[PBE+D3(BJ)] vacancy-ordered double perovskite cesium tellurium bromide (Fm3̄m): computed Eg = 1.95 eV; vs experiment: optical gap = 1.9 eV (powder, absorption edge)
[PBEsol] tetragonal diplatinum silicide (100) surface, film 7.9 angstroms in thickness (remark: doubtful): density of states within about 0.2 eV of the Fermi energy = 0.538 states/eV per atom
[PBE] monoclinic Pt₂Pd₃ (C2/m): shortest interatomic distance = 2.777 Å
[r2SCAN+D3(BJ)] monoclinic TaMo₃Se₈ (Cm), free-standing 2D crystal, 2 layers thick: vacuum work function = 5.52 eV
[PBEsol] rhombohedral Pb₅SSe₂Te₂ (010) surface (R3m), film 6.6 angstroms in thickness: IP = 4.58 eV
[PBE] HgAl2S4 (I41/amd), Bi substituting for Hg, 1 in 4: unit cell dimension a = 7.412 Å, c = 10.53 Å, average of the 4 shortest interatomic distances from the doping site = 2.663 Å, lattice volume change on a per-atom basis = 2.956 %
[vdW-DF-cx] FePtNi2 (Pmmm), (110) surface, 6.2 Å film: magnetization M = 1.17 Bohr magnetons per atom
[PBE] monoclinic GeSi₃C₃Sn (Cm) (remark: doubtful: it includes the strain energy of another functional's geometry): ΔHf = 0.31 eV/atom
[PBE] orthorhombic WMoO₆ (Pmn2₁), free-standing 2D crystal, layer count 1 (remark: doubtful): electron affinity (EA) = 7.67 eV
[r2SCAN] orthorhombic TiGeSi (Fdd2), zirconium incorporated on the titanium sublattice (ZrTi), 25% Zr-doped: density of states within about 0.4 eV of the Fermi energy = 0.329 states/eV per atom
[PBEsol] monoclinic magnesium metagermanate (MgGeO₃) (C2/m), (100) slab, film 5.3 angstroms in thickness: electron affinity (EA) = 4.67 eV
[PBEsol] tetragonal InGaTe₅ (I4̄): K0 = 21 GPa
[PBEsol] monoclinic SiGe₅N₈ (Pm), neutral nitrogen vacancy (VN) (site 4 of 8), 28-atom simulation cell (remark: doubtful: the moment doesn't fit the electron count, so bands are partly filled on this k-mesh): total spin moment ms of the cell = 0.555 μB, largest local spin magnetic moment μ_spin = 0.032 μB
[PBE] orthorhombic TiVWN₃ (010) surface (Amm2), film 8.5 angstroms in thickness: average nearest-neighbor distance = 2.056 Å, vertical distance between the film's topmost and bottommost nuclei = 7.037 Å, shortest interatomic distance = 1.939 Å
[WC] copper (Cu), (001)-oriented film, thickness t ≈ 7 Å: density of states within about 0.2 eV of the Fermi energy = 0.365 states/eV per atom
[PBE+D3(BJ)] trigonal VAsBr (P3m1): unit cell dimension a = 3.332 Å, c = 6.043 Å, ρ = 5.881 g/cc, average nearest-neighbor distance = 2.502 Å, mean layer spacing = 6.043 Å
[HSEsol] rhombohedral chromium tribromide, free-standing 2D crystal, 2 layers thick: magnetization M = 0.75 Bohr magnetons per atom
[PBEsol] orthorhombic Ti₄FeCo₅Ga₂ (Amm2): density of states within about 0.4 eV of the Fermi energy = 1.243 states/eV per atom, spin polarization near the Fermi level = -10.22 %, largest local spin magnetic moment μ_spin = 1.852 μB
[PBE] AgAl3 (P4/mmm), under -1% of biaxial strain in the (001) plane: unit cell dimension a = 2.860 Å, c = 8.049 Å
[PBE] rhombohedral K₄HgP₂ (R3̄m), neutral mercury vacancy (VHg), 28-atom simulation cell (remark: doubtful): largest local spin magnetic moment μ_spin = 0.590 μB
[PBEsol] rhombohedral Zn₂STe (112̄0) surface (R3m), film 6.1 angstroms in thickness: IP = 5.51 eV
[rev-vdW-DF2] hcp lead (101̄0) surface (P6₃/mmc), film 14.9 angstroms in thickness: surface formation energy = 0.45 J/m^2; vs experiment: Pb (fcc, Fm-3m): mean surface energy = 0.61 J/m² (best value, extrapolated to 0 K)
[LDA] orthorhombic WMoTe₄ (Pmmn), free-standing 2D crystal, layer count 1: ΔHf = -0.04 eV/atom
[HSE06] trigonal platinum disulfide (PtS₂) (P3̄m1), free-standing 2D crystal, 4 layers thick: computed minimum direct energy gap = 1.620 eV